Calculated properties

## Ca4Pd2N (space group I4/mmm), P substituting for N, 1 in 5
r²SCAN results
average DOS within approximately ±0.4 eV of the Fermi level: 0.430 states/eV per atom

## SrCuInSe3 (space group P2_1/m, No. 11)
HSE06 results
theoretical largest energy gap near the Fermi level: 1.096 eV
theoretical energy gap between occupied and unoccupied states: 1.096 eV

## Ca2MgAg4Al3 (space group P-4m2, No. 115)
r²SCAN+rVV10 results
average DOS within approximately ±0.4 eV of the Fermi level: 0.479 states/eV per atom

## LaCeInGe2 (space group Cmmm)
HSE06 results
remark: doubtful
atomic volume: 25.9 Å³/atom

## KCuCl2, (11-20) slab, about 10 Å thick (on the ordered crystal's own axes), with Rb for the outermost K
vdW-DF2 results
VBM depth below vacuum: 5.53 eV

## Au3Ag2In3 (space group P6_3/mcm, No. 193), (10-11) slab, 11.0 Å film
HSE06 results
theoretical energy gap: 0.00 eV

## La3CuSiS7 (space group P63)
r²SCAN results
unit-cell parameter a: 10.36 Å
lattice parameter c: 5.850 Å
measured: a = 10.323, c = 5.799 Å (single crystal, 100 K, single-crystal X-ray diffraction)

## ordered Zr0.75Ti0.25Te2 (space group R-3m, No. 166), two-dimensional structure, 2 layers
rVV10 results
cleaving energy: 0.40 J/m^2

## CsTlSe2 (space group I4/mcm, No. 140)
PBEsol results
atomic volume: 33.2 Å³/atom

## Nb4MoS10 (space group R3m), neutral S vacancy (site 5 of 10), 45-atom cell
r²SCAN+D3(BJ) results
average DOS within approximately ±0.4 eV of the Fermi level: 0.526 states/eV per atom

## SnSSe (space group P3m1), neutral Se-on-S antisite (site 3 of 4), 36-atom cell
GW (G₀W₀@PBE) results
theoretical largest energy gap near the Fermi level: 1.068 eV
theoretical energy gap between occupied and unoccupied states: 1.068 eV
measured: SnSSe (alloy, P-3m1): band gap = 1.59 eV (nanostructure, diffuse reflectance)

## Ti2PtPdIn2 (space group P-6m2, No. 187)
HSE06 results
average DOS within approximately ±0.4 eV of the Fermi level: 0.491 states/eV per atom

## TiNiCuAl (space group F-43m, No. 216), (1 1 0) slab, 8.3 Å film
r²SCAN+rVV10 results
electron work function: 4.45 eV

## chalcopyrite silver indium diselenide (space group I-42d, No. 122), Sc_{Ag} defect, 1 in 10
r²SCAN results
remark: doubtful: the moment doesn't fit the electron count, so bands are partly filled on this k-mesh
net magnetic moment of the simulation cell (spin only): 1.499 Bohr magnetons
largest local magnetic moment (spin contribution): 0.387 Bohr magnetons

## TiPt9Pd2 (space group P4/mmm, No. 123), neutral V_{Pd} defect, 24-atom cell
HSE06 results
average DOS within approximately ±0.4 eV of the Fermi level: 0.742 states/eV per atom

## YRu2Ge2 (space group I4/mmm, No. 139), (1 0 0) slab, 4.2 Å film
PBEsol results
specific surface energy: 1.97 J/m^2